DFT results

Compound, Symmetry, Theory, Calculated minimum direct band gap [eV], Calculated SOC-corrected band gap [eV], Calculated Eg^dir (with SOC) [eV], measured
indium monotelluride, No. 12, HSE06 hybrid DFT, 1.38, 1.29, 1.29, "InTe (I4/mcm): band gap 0.22 eV (polycrystal, optical absorption)"